DFT results

hybrid DFT (HSE06) gives a neutral He interstitial in AcZn2PN4 (I-42m) (32-atom cell) a computed width of the largest electronic gap close to E_F of 2.794 eV and a computed highest occupied to lowest unoccupied eigenvalue gap of 2.794 eV.

OFR2 gives I substituting for S (site 1 of 2) in Zn3S2Te (P3m1) (12.5% I) a computed width of the largest electronic gap close to E_F of 0.447 eV and a computed highest occupied to lowest unoccupied eigenvalue gap of 0.000 eV.

As measured, undoped InCuSe2 (I-42d) has a band gap of 1.01 eV. hybrid DFT (HSE06) gives a mercury substitutional on copper in chalcopyrite InCuSe2 (1/8 substitution) a computed width of the largest electronic gap close to E_F of 0.542 eV and a computed highest occupied to lowest unoccupied eigenvalue gap of 0.000 eV.

HSE06+D3(BJ) gives ordered Mg0.5Cd0.5I2 (#166) a computed width of the largest electronic gap close to E_F of 3.349 eV and a computed highest occupied to lowest unoccupied eigenvalue gap of 3.349 eV.

DFT (r2SCAN) gives the neutral mercury vacancy (site 2 of 2) in ZrHg3Se2Cl6 (#14) (periodic cell with 24 atoms) (remark: doubtful) a computed width of the largest electronic gap close to E_F of 1.577 eV.

r2SCAN+D3(BJ) gives Cd5ZnS6 (Pm) a computed width of the largest electronic gap close to E_F of 1.620 eV and a computed highest occupied to lowest unoccupied eigenvalue gap of 1.620 eV.

vdW-DF3-opt2 gives a zinc substitutional on gallium (site 1 of 7) in ordered Ga0.875Al0.125P (#160) (1/21 substitution) (remark: doubtful: a label or description may not fit the structure that was computed) a computed width of the largest electronic gap close to E_F of 1.166 eV.

hybrid DFT (HSE06) predicts that a tellurium substitutional on indium in thortveitite-type In2Si2O7 (1/10 substitution) (remark: doubtful: a missing or small moment may come from starting with too little spin, or none) has a computed width of the largest electronic gap close to E_F of 2.998 eV and a computed highest occupied to lowest unoccupied eigenvalue gap of 0.000 eV.

HLE16 gives Ag3PdSc3O8 (#12) (remark: doubtful) a computed width of the largest electronic gap close to E_F of 1.346 eV.

When ZnS (P63mc) is measured, the band gap is 3.91 eV (2H, 2 K, gap at Gamma). hybrid DFT (HSE06) gives wurtzite ZnS a computed width of the largest electronic gap close to E_F of 3.442 eV and a computed highest occupied to lowest unoccupied eigenvalue gap of 3.442 eV.

hybrid DFT (HSE06) gives the neutral indium vacancy (site 1 of 5) in AlIn5NP5 (#8) (periodic cell with 24 atoms) (remark: doubtful: the moment doesn't fit the electron count, so bands are partly filled on this k-mesh) a computed width of the largest electronic gap close to E_F of 0.552 eV, a computed highest occupied to lowest unoccupied eigenvalue gap of 0.000 eV, a net spin magnetic moment per cell of 2.501 μB and a largest on-site spin moment of 0.714 μB.

In experiments on undoped Al5Y3O12 (garnet, Ia-3d), the optical gap is 6.2 eV (approximate, ultraviolet absorption). hybrid DFT (HSE06) predicts that a zirconium substitutional on yttrium in YAG (Al5Y3O12) (1/12 substitution) has a computed width of the largest electronic gap close to E_F of 4.545 eV, a computed highest occupied to lowest unoccupied eigenvalue gap of 1.686 eV, a net spin magnetic moment per cell of 1 μB and a largest on-site spin moment of 0.484 μB.

As measured, TaLaN2O (perovskite) has an optical gap of 2.0 eV (powder, 298 K, diffuse reflectance onset). DD-PBE0 gives TaLaN2O (#26) a computed width of the largest electronic gap close to E_F of 2.022 eV and a computed highest occupied to lowest unoccupied eigenvalue gap of 2.022 eV.

DFT (r2SCAN) predicts that a lead substitutional on tin in HgSnS2 (#164) (1/9 substitution) has a computed width of the largest electronic gap close to E_F of 0.507 eV and a computed highest occupied to lowest unoccupied eigenvalue gap of 0.000 eV.

DD-r2SCANH predicts that K3ReC4N4O2 (P-1) has a computed width of the largest electronic gap close to E_F of 6.510 eV and a computed highest occupied to lowest unoccupied eigenvalue gap of 6.510 eV.

hybrid DFT (HSE06) gives an aluminum substitutional on indium in ordered YSc1.5In0.5N3 (#99) (1/4 substitution) a computed width of the largest electronic gap close to E_F of 1.233 eV and a computed highest occupied to lowest unoccupied eigenvalue gap of 1.233 eV.

hybrid DFT (HSE06) predicts that neutral fluorine at an interstitial site in ordered PbCdS1.5Te0.5 (#1) (periodic cell with 32 atoms) has a computed width of the largest electronic gap close to E_F of 1.287 eV and a computed highest occupied to lowest unoccupied eigenvalue gap of 0.000 eV.

DFT (r2SCAN) gives Mn substituting for Cu in CuInHfSe4 (Imma) (1 in 4) (remark: doubtful: the moment doesn't fit the electron count, so bands are partly filled on this k-mesh) a computed width of the largest electronic gap close to E_F of 0.278 eV and a computed highest occupied to lowest unoccupied eigenvalue gap of 0.000 eV.

DFT-PBEsol gives the neutral gallium vacancy (site 1 of 2) in Al2Ga2In3As7 (#1) (periodic cell with 28 atoms) a computed width of the largest electronic gap close to E_F of 0.411 eV and a computed highest occupied to lowest unoccupied eigenvalue gap of 0.000 eV.

r2SCAN+D3(BJ)-ATM gives a neutral Cs-on-K antisite in Cs2K2HgAs2 (R-3m) (28-atom cell) a computed width of the largest electronic gap close to E_F of 0.994 eV and a computed highest occupied to lowest unoccupied eigenvalue gap of 0.994 eV.

r2SCAN+rVV10 gives Ir substituting for Al in MgAl2O4 (Cmcm) (1 in 12) a computed width of the largest electronic gap close to E_F of 3.291 eV and a computed highest occupied to lowest unoccupied eigenvalue gap of 3.291 eV.

hybrid DFT (HSE06) predicts that Na5CuO2S (P4/mmm) has a computed width of the largest electronic gap close to E_F of 3.155 eV and a computed highest occupied to lowest unoccupied eigenvalue gap of 3.155 eV.

vdW-DF-C09 predicts that ZnCaBaSe3 (#63) has a computed width of the largest electronic gap close to E_F of 2.091 eV and a computed highest occupied to lowest unoccupied eigenvalue gap of 2.091 eV.

As measured, undoped CuGaTe2 (chalcopyrite, I-42d) has a band gap of 1.24 eV (direct). hybrid DFT (HSE06) predicts that Li substituting for Ga in chalcopyrite CuGaTe2 (I-42d) (1 in 8) has a computed width of the largest electronic gap close to E_F of 1.187 eV and a computed highest occupied to lowest unoccupied eigenvalue gap of 0.000 eV.

As measured, undoped Ga2O3 (beta (monoclinic), C2/m) has a band gap of 4.7 eV (XPS O 1s energy loss). SCAN+rVV10 predicts that Fe substituting for Ga (6-fold site) in beta-Ga2O3 (C2/m) (1 in 16) has a computed width of the largest electronic gap close to E_F of 1.977 eV and a computed highest occupied to lowest unoccupied eigenvalue gap of 1.977 eV.

HISS predicts that Zn3PBrI2 (#6) has a computed width of the largest electronic gap close to E_F of 3.144 eV and a computed highest occupied to lowest unoccupied eigenvalue gap of 3.144 eV.

As measured, undoped TaGaO4 (P2/c) has a band gap of 4.61 eV (powder, diffuse reflectance). DFT-PBEsol gives a bismuth substitutional on gallium in wolframite-type TaGaO4 (1/4 substitution) a computed width of the largest electronic gap close to E_F of 2.544 eV and a computed highest occupied to lowest unoccupied eigenvalue gap of 2.544 eV.

hybrid DFT (HSE06) predicts that ordered Sc0.4In0.6N (#160) has a computed width of the largest electronic gap close to E_F of 1.802 eV and a computed highest occupied to lowest unoccupied eigenvalue gap of 1.802 eV.

HSE06+D3(BJ) predicts that PtTiS3Se (#8) has a computed width of the largest electronic gap close to E_F of 0.981 eV and a computed highest occupied to lowest unoccupied eigenvalue gap of 0.981 eV.

hybrid DFT (HSE06) gives the neutral selenium vacancy (site 1 of 4) in LaKGeSe4 (#4) (periodic cell with 28 atoms) a computed width of the largest electronic gap close to E_F of 2.427 eV and a computed highest occupied to lowest unoccupied eigenvalue gap of 2.427 eV.

hybrid DFT (HSE06) gives a tellurium substitutional on sulfur in Ag3SbS2Se2 (#5) (1/8 substitution) (remark: doubtful) a computed width of the largest electronic gap close to E_F of 0.769 eV.

hybrid DFT (HSE06) gives SrSe2 (#15) a computed width of the largest electronic gap close to E_F of 1.502 eV and a computed highest occupied to lowest unoccupied eigenvalue gap of 1.502 eV.